Benchmark for rock-salt BaS

Formation energy. Calculations give -2.222 eV/atom with revTPSS, -2.252 eV/atom with DFT (LDA), -2.347 eV/atom with PBE0, -2.209 eV/atom with PBE+D3, -2.44 eV/atom with the RPA on formation and cohesion (on r²SCAN's orbitals), -2.249 eV/atom with optB86b-vdW, -2.143 eV/atom with DFT-PBEsol, -2.122 eV/atom with DFT-PBE, -2.111 eV/atom with PET-OMAD-S (machine-learned potential), -2.25 eV/atom with BLYP, -2.473 eV/atom with PET-OMATPES (a learned potential that was trained on r²SCAN), at its own relaxed structure and not DFT's, -2.428 eV/atom with DFT (r2SCAN), -2.553 eV/atom with PET-MAD-S 1.6+D3(BJ) (machine-learned potential) and -2.227 eV/atom with BEEF-vdW. Experiment gives -443.5 kJ/mol, or -2.298 eV/atom (formation enthalpy, NaCl type, 298 K) and -460 kJ/mol, or -2.384 eV/atom (formation enthalpy, 298 K, tabulated standard enthalpy).

Static dielectric constant. Calculations give 14.23 with DFT (LDA), 13.4 with hybrid DFT (HSE06), 12.1 with r²SCAN0, 13.8 with B3LYP, 12.9 with r²SCAN+D4, 12.7 with r²SCANh, 13.2 with PBE0, 13.08 with DFT (r2SCAN), 14.51 with DFT-PBEsol, 15.04 with DFT-PBE, 15.7 with BLYP, 13 with HSEsol, 12.7 with r²SCAN+D3 and 16.7 with RPBE. Measurements give 11.3.

Highest zone-center phonon (calculated without LO-TO splitting). Calculations give 146.5 cm⁻¹ with PET-OMat-S+D3(BJ) (machine-learned potential), 157.3 cm⁻¹ with PET-MAD-S 1.6+D3(BJ) (machine-learned potential), 146.5 cm⁻¹ with DFT-PBEsol, 146.1 cm⁻¹ with LAK, 136.8 cm⁻¹ with DFT-PBE, 151.7 cm⁻¹ with PBE+D3(BJ), 135.9 cm⁻¹ with PET-OMat-S (machine-learned potential), 142.9 cm⁻¹ with PET-OMAD-S (machine-learned potential), 153.5 cm⁻¹ with DFT (LDA), 138.9 cm⁻¹ with PW91, 142.1 cm⁻¹ with PBE+D3, 147.9 cm⁻¹ with rSCAN, 146.5 cm⁻¹ with DFT (r2SCAN) and 152 cm⁻¹ with r²SCAN+rVV10. Experiment gives 150 cm⁻¹ (infrared reflection TO mode).